Computed values

Task: estimate the r2SCAN meta-GGA result for CsCl-type LaIn (Pm-3m, no. 221).
Answer: volume 31.0 Å³/atom

Q: What does BLYP give for Ga3InN3As (P3m1, no. 156)?
A: The volume is 17.4 Å³/atom.

Task: estimate the r2SCAN+SOC result for NaHfS2 (R-3m, no. 166).
Answer: volume 19.3 Å³/atom

Task: estimate the Stillinger-Weber (force field) result for ZnCd3SSeTe2 (Cm).
Answer: volume 28.5 Å³/atom

Task: estimate the r2SCAN meta-GGA result for KMgP (P4/nmm, no. 129).
Answer: volume 24.9 Å³/atom

Q: What does DFT (PBEsol) give for NaLaIn2Cl6 (R3, no. 146)?
A: The volume is 30.8 Å³/atom.

As measured, CuO (C2/c) has a volume of 9.85 Å³/atom (diffraction).
Task: estimate the DFT (PBEsol) result for CuO (P42/mmc).
Answer: volume 10.7 Å³/atom

Q: What does r2SCAN meta-GGA give for PdAu (Pmma, no. 51)?
A: The volume is 16.3 Å³/atom.

Task: estimate the DFT (PBEsol) result for SnS2 (I-42d).
Answer: volume 27.5 Å³/atom

Task: estimate the DFT (PBEsol) result for EuMoCoP2 (I-4m2, no. 119).
Answer: volume 16.1 Å³/atom

Q: What does r2SCAN+rVV10 give for HfTiCu (P4/mmm)?
A: The volume is 16.7 Å³/atom.

In experiments on BeO (P63mc), the volume is 6.90 Å³/atom (diffraction).
Task: estimate the DFT (PBEsol) result for beryllium monoxide (Pm-3n, no. 223).
Answer: volume 8.4 Å³/atom

Task: estimate the DFT (PBEsol) result for Mn2RhB2 (Cmmm, no. 65).
Answer: volume 9.3 Å³/atom

In experiments on AgBr (Fm-3m), the volume is 24.04 Å³/atom (diffraction).
Q: What does HSE06 hybrid DFT give for rock-salt AgBr (Fm-3m)?
A: The volume is 24.8 Å³/atom.

Task: estimate the DFT (PBEsol) result for HfPt2Ga (P6_3/mmc, no. 194).
Answer: volume 16.8 Å³/atom

Q: What does r2SCAN meta-GGA give for lutetium orthoniobate (I4_1/amd, no. 141) (at 6 GPa)?
A: The volume is 13.5 Å³/atom.

Q: What does DFT (PBEsol) give for NbPd2Al (P4/mmm, no. 123)?
A: The volume is 14.8 Å³/atom.

Q: What does DFT (PBEsol) give for VCr7 (I4/mmm, no. 139)?
A: The volume is 11.3 Å³/atom.

Q: What does optB88-vdW give for MgZn2Sc2O6 (R3m)?
A: The volume is 12.4 Å³/atom.

Task: estimate the r2SCAN meta-GGA result for ZrAgGa (F-43m, no. 216).
Answer: volume 20.4 Å³/atom

Q: What does r2SCAN meta-GGA give for Ca2AgAs (Fm-3m, no. 225)?
A: The volume is 24.0 Å³/atom.

Q: What does TM give for RbCsAgAu3P2 (Cm)?
A: The volume is 31.0 Å³/atom.

Task: estimate the DFT-LDA result for Ba2HFI2 (P-4m2, no. 115) (+0.8% uniaxial strain along [110]).
Answer: volume 26.4 Å³/atom

Q: What does PET-OMat-S (machine-learned potential) give for CdHg2ZnSTe3 (Amm2)?
A: The volume is 32.3 Å³/atom.

Q: What does r2SCAN meta-GGA give for Nb4InGaC2 (P-6m2)?
A: The volume is 15.1 Å³/atom.

Q: What does r2SCAN meta-GGA give for GaB4As4Sb (I-4, no. 82)?
A: The volume is 16.1 Å³/atom.

Q: What does r2SCAN meta-GGA give for CaNb2Ir2 (I4/mmm, no. 139)?
A: The volume is 20.6 Å³/atom.

Task: estimate the r2SCAN+rVV10 result for Au5Pd (P4/mmm).
Answer: volume 16.8 Å³/atom

Q: What does PET-OMAD-S+D3(BJ) (machine-learned potential) give for ordered Cd0.2Mg0.4Zn0.4S0.4Te0.6 (Cm, no. 8)?
A: The volume is 26.0 Å³/atom.

Q: What does r2SCAN+SOC give for IrIn (Pm-3m, no. 221)?
A: The volume is 16.8 Å³/atom.

Task: estimate the DFT (PBEsol) result for MoSi2C3 (P3m1, no. 156).
Answer: volume 11.1 Å³/atom

When unstrained BaAg2SnS4 (I222) is measured, the volume is 24.78 Å³/atom (diffraction).
Task: estimate the HSE06 hybrid DFT result for BaAg2SnS4 (I222, no. 23) (-3.6% uniaxial strain along [010]).
Answer: volume 25.3 Å³/atom